Calculated properties

In experiments on undoped LiGe2N3 (Cmc21), the band gap is 3.9 eV (powder, diffuse reflectance). We ran HSE06@PBE on C substituting for N (4-fold site) in LiGe2N3 (Cmc21) (1 in 18) (remark: doubtful) and found that its theoretical widest gap near the Fermi level is 2.014 eV.
We ran DFT-PBEsol on tetragonal Ga<sub>2</sub>FeTe<sub>4</sub> (P-42m, #111) (remark: not the ground state) and found that its density of states within about 0.4 eV of the Fermi level is 0.490 states/eV per atom, its spin polarisation near the Fermi level is -50.94 % and its largest spin moment on one atom is 2.992 μB.
We ran DFT-PBE on a neutral Ca interstitial in CaAg (Cmcm) (24-atom cell, Ca-rich) and found that its formation energy is 1.87 eV.
We ran DFT-PBE on a neutral native Br interstitial in trigonal BeBr<sub>2</sub> (beryllium bromide) (P3<sub>1</sub>21, #152) (27 atoms per supercell) and found that its theoretical widest gap near the Fermi level is 3.447 eV and its theoretical gap between filled and empty levels is 0.580 eV.
As measured, bulk Sb2S3 (Pnma) has a smallest direct gap of 1.72 eV (single crystal, direct, optical absorption). We ran DFT (LDA) on a 2D slab of monoclinic Sb<sub>2</sub>S<sub>3</sub> (antimony trisulfide) (C2/m, #12) (layer count 1) and found that its theoretical smallest direct gap is 1.272 eV.
We ran DFT (r2SCAN) on a (10-10)-cut slab of GaTi<sub>2</sub> (~8 Å thick, outermost Ga replaced by Tl) and found that its density of states within about 0.2 eV of the Fermi level is 1.076 states/eV per atom.
When a 2D slab of monoclinic Hf<sub>3</sub>S<sub>4</sub>Se<sub>2</sub> (C2/m, #12) (layer count 1) is calculated with PET-MAD-S 1.6+D3(BJ) (machine-learned potential), the cleavage energy is 0.34 J/m².
When a (100) slab of orthorhombic BiFeI (Pmn2<sub>1</sub>, #31) (5.6 Å slab) is calculated with DFT-PBEsol, the work function is 4.26 eV.